Compound & Symmetry & System & Method & Average volume per atom [Å3/atom] & expt. \\
\hline
ZrVZn & P4/nmm & at p = 2.5 GPa & SG4 & 16.1 & - \\
Hf4AlC2Se & P-6m2 & - & DFT (PBEsol) & 15.9 & - \\
KBa2BiO5 & Immm & -3% biaxial strain in the (010) plane & MACE-MPA-0 (machine-learned potential) & 19.1 & - \\
sphalerite-type cadmium telluride & - & +1% (110) biaxial strain & bond-order (force field) & 34.5 & unstrained CdTe (F-43m): volume = 34.01 Å³/atom (diffraction) \\
Ta2WN3 & R32 & - & DFT (r2SCAN) & 10.6 & - \\
In$_3$Te$_4$ & R-3m & uniaxial strain ∥ [1-100]: -0.75% & HSE06+D3(BJ) & 29.0 & - \\
RbLiTeBr$_6$ & P312 & - & HISS & 36.7 & - \\
ScPdAg4 & F-43m & - & r2SCAN+SOC & 18.0 & - \\
TiTaCo$_2$Si$_2$ & Amm2 & - & DFT (r2SCAN) & 13.0 & - \\
Ba$_2$Zn & I4/mcm & - & DFT (LDA) & 38.3 & - \\
Be$_2$Zn$_2$TeSe$_3$ & Pm & -1% (100) biaxial strain & PET-MAD-S 1.6 (machine-learned potential) & 20.9 & - \\
MoCo$_4$Al$_3$ & P4/mmm & - & hybrid DFT (HSE06) & 12.2 & - \\
Sn$_4$As$_7$N & R3 & - & hybrid DFT (HSE06) & 22.2 & - \\
ScTiN & P-6m2 & - & r2SCAN-L & 13.9 & - \\
PdAu$_2$Zn & P4mm & - & DFT (PBEsol) & 15.4 & - \\
CuAu-ordered InGaP$_2$ & - & uniaxial strain ∥ [001]: +1% & DFT (r2SCAN) & 22.9 & - \\